Simulation summary

Calculations on a neutral Bi-on-Pd antisite (site 5 of 5) in Pd14AuBi (P4/mmm) (32-atom cell, from the pure elements) with r2SCAN+SOC (remark: doubtful: it includes the strain energy of another functional's geometry) yield a formation energy of -0.40 eV.
With PBEsol+DMFT, we obtain for the (010) face of Y2Fe2CSn2 (C2/m) (6.1 Å thin film) a computed energy band gap of 0.00 eV.
Calculations on substitutional W on the Nb site in NbAs2 (C2/m) (1 out of 16) with HSE yield a computed energy gap between occupied and unoccupied states of 0.000 eV.
With SevenNet-l3i5 (machine-learned potential), we obtain for the (110) face of AgCu2 (I4/mmm) (9.6 Å thin film) a surface energy σ of 1.14 J/m².
Calculations on the (010) face of Ca2Pd2Ge (C2/c) (11.2 Å thin film) with HSE (remark: doubtful: it includes the strain energy of another functional's geometry) yield a surface energy σ of 0.97 J/m².
With r²SCAN, we obtain for the (100) face of CsPbBr3 (Cmcm) (8.9 Å thin film) a surface energy σ of 0.18 J/m².
Calculations on A-site-ordered perovskite YMn3Al4O12 with HSE (remark: not the ground state) yield a unit cell dimension a of 7.155 Å, a mass density of 5.019 g/cm^3, an average nearest-neighbor distance ⟨dNN⟩ of 1.929 Å and an average distance between Al and its 6 nearest neighbours of 1.896 Å.
With GGA-PBEsol, we obtain for the (010) surface of Ga2Al3P4As (Imm2) (3.9 Å film) an electron affinity of 3.81 eV.
Calculations on the (110) face of Ti8C2N3 (C2/m) (5.1 Å thin film) with GGA-PBEsol yield a surface energy σ of 2.65 J/m².
Calculations on the (10-10) face of ε-TaN (P-62m) (16.5 Å thin film) with r²SCAN yield an average nearest-neighbor distance ⟨dNN⟩ of 2.084 Å, a film thickness t from the outermost nuclear positions of 14.69 Å and a shortest nearest-neighbor distance of 2.041 Å.
With BEEF-vdW, we obtain for Sc5Ir6Sn (C2/m) a density of states N(E) averaged over approximately EF ± 0.4 eV of 0.357 states/eV per atom.
Calculations on the (010) face of Cs2Se (Fdd2) (19.2 Å thin film) with HISS yield an electron affinity of 0.65 eV.
Calculations on the (001) face of ScAgSe2 (P212121) (19.6 Å thin film) with GGA-PBEsol yield a computed energy band gap of 0.61 eV.
With HSE, we obtain for wakefieldite (YVO4) an atomic volume of 13.2 Å³ per atom. Experiment gives it a volume of 13.28 Å³/atom (diffraction).
With r²SCAN, we obtain for a neutral Cl vacancy in CaInClBr2 (Cmcm) (30-atom cell) a total spin magnetic moment of the cell of 1 μB and a maximum local spin moment of 0.153 μB.
With r2SCAN+SOC, we obtain for the (110) face of Ti3MoRu2 (P4/mmm) (8.7 Å thin film) a computed energy band gap of 0.00 eV.
With HSE, we obtain for substitutional Cu on the Pb site in Pb3Ga3Ge2SbO14 (P321) (1 out of 6) (remark: doubtful: it includes the strain energy of another functional's geometry) a ΔE_sub of 2.00 eV.
With PET-OMat-S (machine-learned potential), we obtain for Sc4Co2Au (R-3m) a formation energy of -0.38 eV atom⁻¹.
With LDA, we obtain for substitutional H on the O site in TiO2-II (1 out of 32) (remark: doubtful: the moment doesn't fit the electron count, so bands are partly filled on this k-mesh) a total spin magnetic moment of the cell of 0.794 μB and a maximum local spin moment of 0.132 μB.
Calculations on the (101) face of CsCuF3 (P4/mbm) (11.7 Å thin film) with GGA-PBEsol yield a density of states N(E) averaged over approximately EF ± 0.2 eV of 0.157 states/eV per atom, a spin polarization near the Fermi level of -43.89 % and a maximum local spin moment of 0.527 μB.
With HSE, we obtain for SrPdAgAs2 (P4/nmm) a computed energy band gap of 0.00 eV.
Calculations on MgNd2Ni2 (P4/mbm) with GGA-PBEsol (remark: doubtful) yield a density of states N(E) averaged over approximately EF ± 0.2 eV of 2.664 states/eV per atom.
Calculations on the (010) face of KCNSe (P21/c) (3.7 Å thin film) with HSE yield an ionisation energy of 5.85 eV.
With r²SCAN, we obtain for a neutral Ti-on-Zr antisite in ZrTiN2 (P-3m1) (32-atom cell, from the pure elements) a formation energy of 0.16 eV.
Calculations on substitutional Zr on the U site in La2O3-type U2N3 (1 out of 12) with v2-sregTM yield a density of states N(E) averaged over approximately EF ± 0.4 eV of 0.802 states/eV per atom, a spin polarization near the Fermi level of 72.67 %, a total spin magnetic moment of the cell of 16.01 μB and a maximum local spin moment of 1.538 μB.
With HSE, we obtain for O substituting for N in V3AsN (Cmcm) (1 in 6) a density of states N(E) averaged over approximately EF ± 0.4 eV of 0.481 states/eV per atom.
With HSE, we obtain for a neutral vacancy on the U sublattice in Cs2UO4 (Cmmm) (28-site supercell) (remark: doubtful) a computed widest band gap in the vicinity of the Fermi level of 2.069 eV.
With r²SCAN, we obtain for a neutral Co vacancy (11-fold site) in Co2PtCu4Al3 (P3m1) (30-atom cell, from the pure elements) a formation energy of -0.15 eV.
With HSE06+D3(BJ), we obtain for As substituting for S (4-fold site) in Bi2OS2 (Cmme) (1 in 12) (remark: doubtful: it includes the strain energy of another functional's geometry) a ΔE_sub of 1.94 eV.
With r2SCAN+rVV10, we obtain for the (10-10) surface of Cs2ThI6 (P-3m1) (21.7 Å film) a surface energy σ of 0.15 J/m².
Calculations on neutral N at an interstitial site in Ti11Sb5 (C2) (32-site supercell) with r2SCAN+SOC yield a density of states N(E) averaged over approximately EF ± 0.4 eV of 0.844 states/eV per atom.
Calculations on the (010) surface of Cd4SSe3 (C2/m) (3.9 Å film) with HSE12s (remark: doubtful: this k-mesh is coarse for a metal) yield an ionisation energy of 5.83 eV.